With EAM (force field), we obtain for Pt5Au in P4/mmm (+1.2% biaxial strain in the (001) plane) a strain energy of 1.573 meV atom⁻¹ and an average of the two in-plane principal stresses (tension taken as positive) of 1.094 GPa.

Calculations on SrMgGa3 in I-4m2 with LDA yield a density of states within about 0.2 eV of the Fermi energy of 0.260 states/eV per atom.

Calculations on ZrTiPt2Si2 in P-4m2 ((001) biaxial strain, ε = -1.5%) with r²SCAN yield an ε_⊥ (normal to the (001) plane) of 1.712 %.

Calculations on β-TaNO in P21/c with GGA-PBEsol yield a ⟨d⟩ from the Ta site to its 7 NNs of 2.088 Å.

With r²SCAN, we obtain for In2Ga2P3Sb in Amm2 (remark: without LO-TO splitting) a highest optical phonon frequency at Γ of 336 1/cm.

With HSE06, we obtain for Cd2Al3InO8 in R-3m a hole effective mass m_h* harmonically averaged over directions of 1.676 m_e, a Hill-averaged shear modulus G_H of 72.22 GPa, an E_VRH of 190.7 GPa, a highest zone-center phonon frequency of the computed cell of 729.6 1/cm, a formation energy referenced to the Fd-3m phases of CdAl2O4 and CdIn2O4 of 21.92 meV atom⁻¹ and a polycrystalline Poisson's ratio ν (Hill average) of 0.320.

Calculations on Cu5SnSi in P4/mmm with HISS yield a computed band-gap energy of 0.00 eV.

Calculations on InAl2GaSb4 in I-4 with mBEEF yield an E_f of -0.24 eV atom⁻¹.

With WC, we obtain for NBT in R3 (remark: doubtful: it includes the strain energy of another functional's geometry) an E_f of -2.57 eV atom⁻¹.

With MACE-MPA-0 (machine-learned potential), we obtain for La2Rh4NiPdB2 in I4/mmm a volume per atom of 15.6 Å³/atom.

Calculations on vanadium digermanide in I4/mmm with r²SCAN yield an ab-plane electron-phonon resistivity at 300 K of 12.60 micro-ohm cm, a c-axis electron-phonon resistivity at 300 K of 17.85 micro-ohm cm, a total EPC strength λ of 0.256 and an electron mean free path (EMFP) at 300 K of 9.514 nm.

With GGA-PBEsol, we obtain for ScSe in P63mc a volume per atom of 26.0 Å³/atom. Experimentally, ScSe (Fm-3m) has a volume of 20.09 Å³/atom (diffraction).